First-principles data

formula  space group  system  lab value  theory  remark  result
orthorhombic Co-Pd-Ni compound Co$_2$PdNi  Pmmm  (1 1 0) facet, 6.2 Å film  -  PBE  -  calculated band gap 0.00 eV
rhombohedral ordered Mg$_{0.5}$Zn$_{0.5}$Se  R3m  (11$\bar{2}$0) facet, 4.1 Å film  -  HSE06@PBE  -  IP 6.77 eV
monoclinic Ni-Al compound NiAl$_5$  C2/m  (1 0 0) facet, 20.0 Å film  -  r²SCAN  -  electronic DOS in a window of about ±0.2 eV centered on the Fermi energy 0.378 states/eV per atom
In4Al3P5As2  Cm  neutral As vacancy (next to 3 Al and 1 In), 42-atom cell  -  PBEsol  doubtful  net spin magnetisation per cell 0.262 Bohr magnetons; maximum atom-resolved spin moment 0.018 Bohr magnetons
ordered HfS₀.₅Se₀.₅Te  P3m1  -  -  optB88-vdW  doubtful: the average over energy may be far from the value at the Fermi level itself, and can even change the other way  electronic DOS in a window of about ±0.4 eV centered on the Fermi energy 0.385 states/eV per atom
tetragonal BiSi$_2$NbO$_8$  I$\bar{4}$m2  (1 0 0) facet, 3.4 Å film  -  SevenNet-0 (machine-learned potential)  -  surface energy γ 0.49 J m-2
trigonal ordered Sn$_{0.25}$Si$_{0.25}$Ge$_{0.5}$  P3m1  -  -  PBE  -  electronic DOS in a window of about ±0.2 eV centered on the Fermi energy 0.049 states/eV per atom
4H-Ag  -  (10$\bar{1}$0) facet, 7.4 Å film  Ag (Fm-3m): mean surface energy 1.14 J/m² (crystal-vapour)  PBEsol  -  surface energy γ 1.03 J m-2
Sc4AsP3  Pm-3m  -  -  r²SCAN  -  volume 19.3 Å³/atom
ordered Al₀.₅In₀.₂₅Ga₀.₂₅Te₀.₂₅Se₀.₇₅  -  2D form  -  PBEsol+D3(BJ)  doubtful  E$_{vac}$ − E$_{CBM}$ 3.95 eV
Li2TaNbO6  R3  W substituting for Nb, 1 in 4  -  LDA  doubtful: it includes the strain energy of another functional's geometry  energy of substitution 2.50 eV
orthorhombic GeSe$_2$  Fdd2  (0 1 0) facet, 22.1 Å film  bulk GeSe2 (amorphous): optical gap 2.18 eV (298 K, Tauc gap)  PBE  -  calculated band gap 1.06 eV
AlN  F-43m  -  AlN (P63mc): shear modulus 130 GPa (polycrystal, ultrasonic); AlN (hexagonal, P63mc): Young's modulus 350 GPa (ceramic)  PBE  -  arithmetic mean of the Voigt and Reuss shear moduli 120.9 GPa; VRH Young's modulus 300.4 GPa; elastic stiffness coefficient c$_{11}$ 283.6 GPa; elastic stiffness coefficient c$_{12}$ 149.6 GPa; elastic stiffness coefficient c$_{44}$ 179.5 GPa; largest normal-mode wavenumber at the simulation cell's Brillouin-zone center 695.9 cm-1
rhombohedral GaInAsSb  R3m  (11$\bar{2}$0) facet, 8.8 Å film  -  PET-OMAD-S (machine-learned potential)  -  surface energy γ 0.36 J m-2
HfSi (hafnium silicide)  -  (100) thin film, about 10 Å thick, with Pt for the outermost Hf  -  PBE  -  electronic DOS in a window of about ±0.2 eV centered on the Fermi energy 0.455 states/eV per atom
monoclinic ordered InSe$_{0.75}$S$_{0.25}$  Cm  nanosheet, 1 layer  -  r²SCAN+D3(BJ)  -  average distance from each atom to its closest neighbor 2.600 Å; z$_{max}$ − z$_{min}$ of the atomic positions 5.378 Å; cell parameter a 3.978 Å; b 6.885 Å
Cu2O  P42/nnm  P substituting for O, under +0.8% of biaxial strain in the (001) plane, 1 in 8  undoped Cu2O (cuprite, Pn-3m): band gap 2.17 eV (single crystal, 1.2 K, optical absorption)  revPBE  -  calculated widest band gap in the vicinity of the Fermi level 0.685 eV; calculated E$_{LUMO}$ − E$_{HOMO}$ 0.000 eV
tetragonal Fe-Pd-Ni compound FePdNi$_2$  I4/mmm  -  -  MACE-MPA-0 (machine-learned potential)  -  arithmetic mean of the Voigt and Reuss shear moduli 79.77 GPa; VRH Young's modulus 209.2 GPa; elastic stiffness coefficient c$_{11}$ 237.7 GPa; elastic stiffness coefficient c$_{12}$ 151.4 GPa; elastic stiffness coefficient c$_{13}$ 155.2 GPa; elastic stiffness coefficient c$_{33}$ 268.6 GPa
B2 AlNi  -  (1 1 0) facet, 18.4 Å film  -  PBE  -  average distance from each atom to its closest neighbor 2.483 Å; film thickness (nucleus to nucleus) 16.52 Å; minimum nearest-neighbour distance 2.419 Å
orthorhombic AgTaS$_3$ (silver tantalum sulfide)  Cmcm  $\mathrm{Va_{Ag}}^{×}$ defect, 30-atom cell  -  r²SCAN  -  electronic DOS in a window of about ±0.4 eV centered on the Fermi energy 0.226 states/eV per atom
AlAs (aluminum arsenide)  -  (110) thin film, about 12 Å thick, with Sb for the outermost As  -  HSE06@PBE  -  E$_{vac}$ − E$_{CBM}$ 4.00 eV
monoclinic SbGaSe$_2$Te  Cm  -  -  PBE+D3(BJ)  -  volume 25.5 Å³/atom
trigonal ordered In$_{0.5}$Ga$_{0.5}$Se  P$\bar{3}$m1  nanosheet, 1 layer  -  PBE+D3(BJ)  -  cleavage energy E$_{cl}$ 0.30 J m-2
ZrVNi4  C2/m  (100) surface, 15.5 Å film  -  PET-OMat-S (machine-learned potential)  -  surface energy γ 2.04 J m-2